{"formula": "Cs3Cl2I", "sg": "P-6m2, no. 187", "xc": "MACE-MPA-0 (machine-learned potential)", "remark": "without LO-TO splitting", "highest phonon wavenumber at q = 0 (without LO–TO splitting) [1/cm]": 148}
{"formula": "alpha-B", "xc": "CHGNet 0.3.0 (machine-learned potential)", "remark": "without LO-TO splitting", "highest phonon wavenumber at q = 0 (without LO–TO splitting) [1/cm]": 1041}
{"formula": "ZrTiO4", "sg": "C2/m, no. 12", "case": "biaxially strained by -0.75% in the (010) plane", "observed": "unstrained ZrTiO4 (alloy, Pbcn): highest zone-centre phonon = 799 cm⁻¹ (Raman spectroscopy)", "xc": "r²SCAN", "remark": "without LO-TO splitting", "highest phonon wavenumber at q = 0 (without LO–TO splitting) [1/cm]": 866}
{"formula": "GaYP2", "sg": "P3m1, no. 156", "xc": "GGA-PBE", "remark": "without LO-TO splitting", "highest phonon wavenumber at q = 0 (without LO–TO splitting) [1/cm]": 330}
{"formula": "Mg3BiPAs2", "sg": "P-6m2, no. 187", "case": "under an applied pressure of 2 GPa", "xc": "GGA-PBEsol", "remark": "without LO-TO splitting", "highest phonon wavenumber at q = 0 (without LO–TO splitting) [1/cm]": 432}
{"formula": "ScInAl2N4", "sg": "P3m1, no. 156", "case": "biaxially strained by -1% in the (10-10) plane", "xc": "GGA-PBEsol", "remark": "without LO-TO splitting", "highest phonon wavenumber at q = 0 (without LO–TO splitting) [1/cm]": 761}
{"formula": "GaAl5Sb3As3", "sg": "P3m1, no. 156", "xc": "PET-OMat-S (machine-learned potential)", "remark": "without LO-TO splitting", "highest phonon wavenumber at q = 0 (without LO–TO splitting) [1/cm]": 358}
{"formula": "LaZn2", "sg": "P6/mmm, no. 191", "case": "under +0.75% shear between [1-100] and [0001]", "xc": "PET-OMat-S (machine-learned potential)", "remark": "without LO-TO splitting", "highest phonon wavenumber at q = 0 (without LO–TO splitting) [1/cm]": 159}